1. URh2Si2 [I4/mmm, no. 139]: GGA-PBEsol V/N 15.7 A^3/atom; vs measured: volume = 16.10 Å³/atom (diffraction)
2. InFeTiO5 [P-1]: PBE+U V/N 11.6 A^3/atom